First-principles data

We ran HSE06 hybrid DFT on rhombohedral Al4CoRu2 (space group R-3m, #166) (uniaxially strained by -2% along [11-20]) and found that its calculated electronic band gap is 0.00 eV. We ran r2SCAN+rVV10 on kagome iron monogermanide and found that its total magnetic moment per atom is 1.12 Bohr magnetons per atom. When FeGe (cubic B20, P213) is measured, the saturation moment per atom is 0.5 μB. When rhombohedral ScNaSe2 (space group R-3m, #166) is calculated with PET-OMAD-S (machine-learned potential), the E_f is -1.59 eV/atom. We ran WC on SnSi7 (space group P3m1) (-1.6% uniaxial strain along [1-100]) and found that its DOS near E_F (about ±0.2 eV) is 0.099 states/eV per atom.